Compound & Space group & Case & experiment & Method & Remark & Result \\
\hline
PbCsSb & R3m & - & - & TPSSh & - & calculated smallest direct gap 0.820 eV \\
MoNi2 & Fd-3m & - & - & PET-OMat-S (machine-learned potential) & - & polycrystalline shear modulus in the Voigt-Reuss-Hill approximation 113.4 GPa; E$_{Hill}$ 292.6 GPa; elastic constant C$_{11}$ 382.3 GPa; elastic constant C$_{12}$ 156.9 GPa; elastic constant C$_{44}$ 114.0 GPa; Poisson's ratio from the Hill-averaged bulk and shear moduli 0.290 \\
Zn$_5$MgO$_6$ & P$\bar{3}$m1 & +1% uniaxial strain along [0001], other dimensions held & - & DFT-r2SCAN & - & average nearest-neighbour interatomic distance 2.132 Å; shortest O–X distance (X in the first shell) 2.110 Å; d$_{max}$ from O to its first coordination shell 2.148 Å \\
c-BN & - & - & volume 5.91 Å³/atom (diffraction) & rev-vdW-DF2 & - & volume 5.9 A^3/atom \\
Ba2CoGa & R3m & - & - & SevenNet-l3i5 (machine-learned potential) & - & elastic constant C$_{11}$ 30.19 GPa; elastic constant C$_{12}$ 31.52 GPa; elastic constant C$_{13}$ 0.16 GPa; elastic constant C$_{33}$ 0.27 GPa; elastic constant C$_{44}$ -0.10 GPa \\
PdKCsCl$_4$ & Pmmm & - & - & TM & - & enthalpy of formation -1.49 eV/atom \\
Au$_2$Ni$_4$MnMgN$_2$ & I4/mmm & -3% biaxial strain in the (100) plane & - & DFT-HSE06 & not the ground state & calculated bandgap energy 0.00 eV \\
ZnCd$_3$Mg$_2$Te$_6$ & C222 & - & - & DFT-r2SCAN & - & conduction-band effective mass 0.14 m_0 \\
Ca4TaSbN6 & C2 & - & - & DFT-PBEsol & doubtful & ε$_∞$ (isotropic average) 6.249; isotropically averaged refractive index n(λ → ∞) 2.500 \\
RbKO & R-3m & - & - & DFT-PBEsol & - & volume 23.0 A^3/atom \\
Zn$_3$CdS$_3$Te & Cm & -1.5% uniaxial strain along [100] & - & Stillinger-Weber (force field) & - & frequency of the lowest Γ-point optical mode (negative values denote imaginary frequencies) 76.77 cm^-1 \\
Rh$_2$BaSb & R$\bar{3}$m & - & - & MACE-MPA-0 (machine-learned potential) & - & bulk modulus B 64 GPa \\
MoYC$_2$ & P6$_3$/mmc & - & - & DFT (LDA) & - & DOS within ~0.2 eV of E$_F$ 0.433 states/eV per atom \\
InLuY$_2$Mg$_2$ & P$\bar{3}$m1 & -0.75% biaxial strain in the (0001) plane & - & r²SCAN+SOC & - & DOS within ~0.2 eV of E$_F$ 0.713 states/eV per atom; E(ε) − E(0) 1.295 meV atom⁻¹; mean biaxial stress (tension positive) -1.087 GPa \\
IrCoLuGe₂ & I4̄m2 & ε_biax = +1.5% in the (001) plane & - & r²SCAN+SOC & - & volume 16.5 A^3/atom \\
AuRhNb & I4mm & - & - & PET-OMat-S (machine-learned potential) & - & volume 16.7 A^3/atom \\